Computed values

crystal & space group & case & experiment & method & remark & result \\
\hline
ReAu$_{3}$Cu & C2/c & biaxially strained by -3% in the (100) plane & - & HSE12s & - & computed bandgap energy 0.00 eV \\
V$_{2}$Bi$_{5}$O$_{12}$ & C2/m & ferromagnetic (110) sheets with alternating magnetization & - & PBEsol & - & total magnetic moment per atom 0.05 μB per atom \\
PbBi$_{2}$HfO$_{6}$ & R3 & - & - & r²SCAN & - & computed bandgap energy 2.56 eV \\
1T-tantalum disulphide & P$\bar{3}$m1 & - & - & BEEF-vdW & - & C$_{13}$ 4.43 GPa; C$_{33}$ 21.67 GPa; C$_{44}$ 5.08 GPa; Poisson's ratio from the Hill-averaged bulk and shear moduli 0.225 \\
Ru$_{4}$CoIr$_{7}$ & C2 & uniaxial [010] strain of -3.6% & - & PBEsol & - & atomic volume 13.2 Å³ per atom \\
chalcopyrite magnesium silicon diphosphide & - & - & - & HSE06 & - & E$_{form}$ -0.50 eV per atom \\
magnesium hexafluorostannate & R$\bar{3}$ & - & - & PBEsol+D3 & doubtful: it relaxed to a cell whose proportions differ from the given one's by over 8% & E$_{form}$ -2.91 eV per atom \\
Hf$_{2}$CrPt & P4/mmm & - & - & OFR2 & - & atomic volume 16.8 Å³ per atom \\
Co2IrPd & P21/m & - & - & vdW-DF-C09 & - & DOS near E$_{F}$ (about ±0.2 eV) 1.256 states/eV per atom; spin polarisation of the electronic states near the Fermi level -18.49 %; maximum site-projected spin moment 1.759 μB \\
tetragonal InTe & I4/mcm & +0.8% uniaxial strain along [001] & - & SCAN & - & median optical transition energy 3.150 eV \\
disilver dimolybdate & P$\bar{1}$ & - & band gap = 2.63 eV (diffuse reflectance) & r2SCANh & - & computed bandgap energy 3.13 eV \\
Ba$_{2}$ScNbO$_{6}$ & Amm2 & biaxially strained by -3% in the (010) plane & - & PBEsol & doubtful & directionally averaged hole effective mass (harmonic mean) 0.807 mₑ \\